In experiments on Mg (P63/mmc), the volume is 23.24 Å³/atom (diffraction). r2SCAN gives Mg (space group Fm-3m) a cell volume per atom of 22.6 A^3/atom. PBE predicts that In6Al (space group C2/m) has a cell volume per atom of 26.1 A^3/atom. r2SCAN predicts that cubic SnPbCs₂Cl₆ (space group Fm-3m) has a cell volume per atom of 35.4 A^3/atom. EAM (force field) predicts that orthorhombic Co₂Fe₃Ti (space group Cmmm) has a cell volume per atom of 12.2 A^3/atom. PBEsol predicts that SnGe (space group I-4m2) has a cell volume per atom of 29.2 A^3/atom. PBE predicts that monoclinic Al₃Ga₂P₂As₃ (space group Cm) has a cell volume per atom of 22.5 A^3/atom. PBEsol predicts that orthorhombic In₄Al₄Sb₇As (space group Fmm2) has a cell volume per atom of 31.0 A^3/atom. PET-MAD-S 1.6 (machine-learned potential) predicts that rhombohedral CdMgSSe (space group R3m) has a cell volume per atom of 25.7 A^3/atom. PBE+D3(BJ) gives tetragonal lithium tetraiodoaluminate (space group P-4m2) a cell volume per atom of 33.2 A^3/atom. PBEsol predicts that tetragonal Pb₂SSe (space group P4/mmm) has a cell volume per atom of 27.1 A^3/atom. PBE gives Ag3AuIn4N4I4 (space group C2) a cell volume per atom of 25.1 A^3/atom. PBEsol predicts that AgB (space group P63/mmc) has a cell volume per atom of 12.3 A^3/atom. SevenNet-0 (machine-learned potential) gives tetragonal Ti₂LaKO₆ (space group I-42m) a cell volume per atom of 12.2 A^3/atom. In experiments on GaP (F-43m), the volume is 20.24 Å³/atom (diffraction). PW91 predicts that 3C-gallium phosphide has a cell volume per atom of 21.2 A^3/atom. PET-OMat-S (machine-learned potential) gives YScN2 (space group P4/mmm) a cell volume per atom of 13.2 A^3/atom. When PdTe2 (P-3m1) is measured, the volume is 23.90 Å³/atom (113 K, diffraction). SevenNet-l3i5 (machine-learned potential) predicts that monoclinic palladium ditelluride (space group C2/m) has a cell volume per atom of 25.3 A^3/atom.